{"compound": "trigonal magnesium phosphide (Mg3P2)", "space_group": "No. 164", "method": "hybrid DFT (HSE06)", "theoretical lowest direct bandgap [eV]": 2.672, "observed": "Mg3P2 (Ia-3): band gap 1.6 eV (approximate value)"}
{"compound": "orthorhombic titanium orthosilicate (TiSiO4)", "space_group": "No. 65", "system": "under biaxial strain of -2.25% in the (010) plane", "method": "HSE03", "theoretical lowest direct bandgap [eV]": 2.396}
{"compound": "monoclinic antimony pentoxide (Sb2O5)", "space_group": "No. 14", "system": "under biaxial strain of -1.6% in the (100) plane", "method": "DFT-PBEsol", "remark": "doubtful: this method may have relaxed the cell to another structure than the given one", "theoretical lowest direct bandgap [eV]": 0.508}
{"compound": "zinc aluminate spinel", "system": "under biaxial strain of +3% in the (001) plane", "method": "HSE06@PBE", "theoretical lowest direct bandgap [eV]": 5.434}
{"compound": "fluorite hafnium oxide", "method": "DFT-PBE", "theoretical lowest direct bandgap [eV]": 3.877, "observed": "HfO2 (phase not stated): smallest direct gap 5.9 eV"}
{"compound": "monoclinic ordered Ge0.5Si2.5N4", "space_group": "No. 6", "system": "under biaxial strain of +0.75% in the (001) plane", "method": "HSE06@PBE", "theoretical lowest direct bandgap [eV]": 5.530}
{"compound": "cubic cesium lead bromide", "system": "ε = +3% along [110], all other strain components zero", "method": "GW (G0W0 from PBE)", "theoretical lowest direct bandgap [eV]": 2.429}
{"compound": "trigonal Al3YLa2O9", "space_group": "No. 164", "method": "DFT (LDA)", "theoretical lowest direct bandgap [eV]": 3.413}
{"compound": "Li2ClBr", "space_group": "R-3m", "system": "+1.5% shear strain between [1-100] and [0001]", "method": "DFT-PBE", "theoretical lowest direct bandgap [eV]": 5.007}
{"compound": "trigonal lanthanum lutetium oxide (LaLuO3)", "space_group": "No. 156", "system": "biaxially strained by +1.5% in the (0001) plane, cell otherwise fixed", "method": "HSE06@PBE", "theoretical lowest direct bandgap [eV]": 6.208, "observed": "unstrained LaLuO3 (perovskite, Pnma): optical gap 5.6 eV"}
{"compound": "trigonal Al2GaPAs2", "space_group": "No. 156", "system": "+1% axial strain in the [0001] direction", "method": "GW (G0W0 from LDA)", "theoretical lowest direct bandgap [eV]": 1.891}
{"compound": "monoclinic ordered In0.75Ga0.25Se", "space_group": "No. 8", "system": "+3.6% axial strain in the [010] direction", "method": "RPBE", "theoretical lowest direct bandgap [eV]": 0.171}
{"compound": "tetragonal Hf2ScNaO6", "space_group": "No. 121", "system": "at a pressure of 8 GPa", "method": "DFT-PBE", "theoretical lowest direct bandgap [eV]": 3.302}
{"compound": "monoclinic hafnium tetrachloride (HfCl4)", "space_group": "No. 13", "method": "HSE06@PBE", "theoretical lowest direct bandgap [eV]": 5.488}
{"compound": "tetragonal Ge2SiN4", "space_group": "No. 122", "system": "biaxially strained by -2.25% in the (100) plane, cell otherwise fixed", "method": "DFT-PBEsol", "theoretical lowest direct bandgap [eV]": 3.046}
{"compound": "monoclinic ordered In0.75Al0.25P", "space_group": "No. 8", "system": "-1.6% axial strain in the [001] direction", "method": "GLLB-SC", "theoretical lowest direct bandgap [eV]": 2.130, "observed": "In0.75Al0.25P (alloy, P63mc): band gap 2.05 eV (nanostructure, 300 K, cathodoluminescence)"}
{"compound": "monoclinic AlGa2ScO6", "space_group": "No. 8", "system": "under biaxial strain of +4.5% in the (001) plane", "method": "DFT (r2SCAN)", "theoretical lowest direct bandgap [eV]": 3.493}
{"compound": "tetragonal TaScBa2O6", "space_group": "No. 123", "method": "DFT-PBEsol", "theoretical lowest direct bandgap [eV]": 1.154, "observed": "TaScBa2O6 (Fm-3m): band gap 4.66 eV (powder, diffuse reflectance)"}
{"compound": "HfSnO4", "space_group": "P-4m2", "method": "WC", "theoretical lowest direct bandgap [eV]": 2.042}
{"compound": "monoclinic Zn3Cd4BeO8", "space_group": "No. 6", "method": "HSE06@PBE", "theoretical lowest direct bandgap [eV]": 1.694}
{"compound": "trigonal WTiCs2Cl6", "space_group": "No. 164", "method": "DFT-PBEsol", "remark": "doubtful: the gap is so narrow that the bands may be crossed or inverted", "theoretical lowest direct bandgap [eV]": 0.086}
{"compound": "tetragonal sodium lanthanum titanate (NaLaTi2O6)", "space_group": "No. 121", "method": "PBE0", "theoretical lowest direct bandgap [eV]": 4.362}
{"compound": "WMoTe4", "space_group": "Pmmn", "system": "-0.75% uniaxial strain along [001]", "method": "HSE06@PBE", "theoretical lowest direct bandgap [eV]": 1.287}
{"compound": "ZnCdSeTe", "space_group": "Pmm2", "system": "+1% uniaxial strain along [010]", "method": "HSEsol", "theoretical lowest direct bandgap [eV]": 1.436}